First-principles data

Q: What does LDA give for the (010) surface plane of FePdNi (Imm2) (8.8 Å slab)?
A: The magnetic moment is 1.31 Bohr magnetons per atom.

Task: estimate the PBE result for the (100) surface of TiAu3 (I4/mmm) (6.4 Å film).
Answer: magnetic moment 0.00 Bohr magnetons per atom

Q: What does RPBE give for H$_4$MnO$_2$Cl$_2$ (C2/m)?
A: The magnetic moment is 0.56 Bohr magnetons per atom.

Q: What does PBE+D3(BJ) give for MnBiSbTe$_4$ (R3m)?
A: The magnetic moment is 0.71 Bohr magnetons per atom.

Q: What does PBEsol0 give for BaSrNiWO$_6$ (F$\bar{4}$3m)?
A: The magnetic moment is 0.20 Bohr magnetons per atom.

Q: What does PBE+D3(BJ) give for a two-dimensional crystal of 1T-VTe$_2$ (thickness of 3 layers)?
A: The magnetic moment is 0.23 Bohr magnetons per atom.

Q: What does PBE give for MnFe$_6$ (C2/m)?
A: The magnetic moment is 1.99 Bohr magnetons per atom.

Task: estimate the PW91 result for the (001) surface of RuCo (P2/m) (6.4 Å film).
Answer: magnetic moment 0.74 Bohr magnetons per atom

Task: estimate the PW91 result for the (001) surface plane of ramsdellite MnO$_2$ (9.3 Å slab) (remark: not the ground state).
Answer: magnetic moment 1.00 Bohr magnetons per atom

Task: estimate the PBEsol result for a two-dimensional crystal of tetragonal FeTe (P4/nmm) (thickness of 2 layers).
Answer: magnetic moment 1.03 Bohr magnetons per atom

Task: estimate the LDA result for FeCoNi (I4mm).
Answer: magnetic moment 1.57 Bohr magnetons per atom
In experiments on Fe0.333Co0.333Ni0.333 (alloy, Fm-3m), the saturation moment per atom is 1.702 μB (5 K, SQUID magnetometry).

Q: What does PBE give for the (010) surface plane of Zr$_2$VCoH$_6$ (Amm2) (7.2 Å slab)?
A: The magnetic moment is 0.13 Bohr magnetons per atom.

Q: What does r²SCAN give for the (11$\bar{2}$0) surface plane of CoPdNi (P3m1) (3.9 Å slab)?
A: The magnetic moment is 1.10 Bohr magnetons per atom.

Task: estimate the LDA result for a thin (110)-oriented layer of TiFeSb (thickness ≈ 8 Å, Zn substituted for the outermost Ti).
Answer: magnetic moment 0.11 Bohr magnetons per atom

Task: estimate the PBE result for the (110) surface of Co2Pd (I4/mmm) (9.4 Å film).
Answer: magnetic moment 1.37 Bohr magnetons per atom

Q: What does PBE give for a thin (111)-oriented layer of In (thickness ≈ 8 Å, Ti substituted for the outermost In)?
A: The magnetic moment is 0.58 Bohr magnetons per atom.